Calculated properties

[DFT (PBEsol)] ordered LuSe0.25S0.75 [Cmmm]: volume per atom = 19 Å³ per atom
[PET-MAD-S 1.6 (machine-learned potential)] Cu2ZnGeTe4 [Ama2], -0.75% uniaxial strain along [010]: volume per atom = 27 Å³ per atom
[r2SCAN meta-GGA] T-yttrium niobate, -1% biaxial strain in the (001) plane: volume per atom = 12 Å³ per atom [experiment: unstrained YNbO4 (C2/c): volume = 12.22 Å³/atom (diffraction)]
[rev-vdW-DF2] Hf2Zr2S5Se3 [Pm]: volume per atom = 23 Å³ per atom